First-principles data

## Ti2RuNi2Ag5 (space group P4/mmm)
GGA-PBEsol results
DOS within ~0.2 eV of EF: 1.026 states/eV per atom
DOS spin polarization near EF: -8.97 %
Voigt–Reuss–Hill shear modulus: 52.64 GPa
polycrystalline Young's modulus (Hill): 140.7 GPa
stiffness matrix element C11: 208.5 GPa
stiffness matrix element C12: 96.08 GPa

## Fe3Sn (space group P63/mmc), (10-10) plane strained biaxially by +1%
PBEsol+SOC results
DOS within ~0.2 eV of EF: 0.646 states/eV per atom
largest local spin magnetic moment μ_spin: 2.237 μ_B
largest absolute orbital contribution to an atom's magnetic moment: 0.059 μ_B
lab value: unstrained Fe3Sn (P63/mmc): ordered moment 2.27 μB (single crystal, for Fe, 2 K, SQUID saturation magnetisation per Fe)

## Hf2Ti2NbN5 (space group R-3m)
GGA-PBEsol results
DOS within ~0.2 eV of EF: 0.348 states/eV per atom
Voigt–Reuss–Hill shear modulus: 170.2 GPa
polycrystalline Young's modulus (Hill): 426.7 GPa
stiffness matrix element C11: 493.7 GPa
stiffness matrix element C12: 156.9 GPa
stiffness matrix element C13: 208.5 GPa

## RbIn2TiCl6 (space group R3), +0.75% biaxial strain in the (0001) plane
r²SCAN results
DOS within ~0.2 eV of EF: 0.497 states/eV per atom
DOS spin polarization near EF: 100 %
largest local spin magnetic moment μ_spin: 0.817 μ_B

## TaFe4Hg (space group F-43m), keeping the TaFe4Zn lattice
GGA-PBEsol results
DOS within ~0.2 eV of EF: 0.759 states/eV per atom
DOS spin polarization near EF: -13.77 %
Voigt–Reuss–Hill shear modulus: 124.3 GPa
polycrystalline Young's modulus (Hill): 325.8 GPa
stiffness matrix element C11: 436.4 GPa
stiffness matrix element C12: 212.6 GPa

## Ag4CuIn3 (space group P3m1), (11-20) plane strained biaxially by +1.6%
r²SCAN results
DOS within ~0.2 eV of EF: 0.279 states/eV per atom
energy relative to the unstrained structure: 3.255 meV atom⁻¹
mean in-plane stress (negative in compression): 1.797 GPa

## W2MoCo3 (space group Pmm2), (010) plane strained biaxially by -2.4%
GGA-PBEsol results
DOS within ~0.2 eV of EF: 1.150 states/eV per atom
energy relative to the unstrained structure: 12.03 meV atom⁻¹
mean in-plane stress (negative in compression): -6.491 GPa

## LuRuZn4 (space group F-43m)
r²SCAN results
remark: doubtful: the average over energy may be far from the value at the Fermi level itself, and can even change the other way
DOS within ~0.2 eV of EF: 0.557 states/eV per atom

## NiIr7 (space group I4/mmm)
SG4 results
DOS within ~0.2 eV of EF: 1.157 states/eV per atom
Voigt–Reuss–Hill shear modulus: 207.6 GPa
polycrystalline Young's modulus (Hill): 525.0 GPa
stiffness matrix element C11: 587.1 GPa
stiffness matrix element C12: 270.9 GPa
stiffness matrix element C13: 261.2 GPa

## Cu3Se2 (space group R32), at 12 GPa
r²SCAN results
DOS within ~0.2 eV of EF: 0.763 states/eV per atom

## CuInSn2O6 (space group R3), +2% uniaxial strain parallel to [11-20]
WC results
remark: doubtful: the average over energy may be far from the value at the Fermi level itself, and can even change the other way
DOS within ~0.2 eV of EF: 0.673 states/eV per atom

## CuAuNiSn2 (space group P3m1), keeping the CuAuAgSn2 lattice
HISS results
DOS within ~0.2 eV of EF: 0.290 states/eV per atom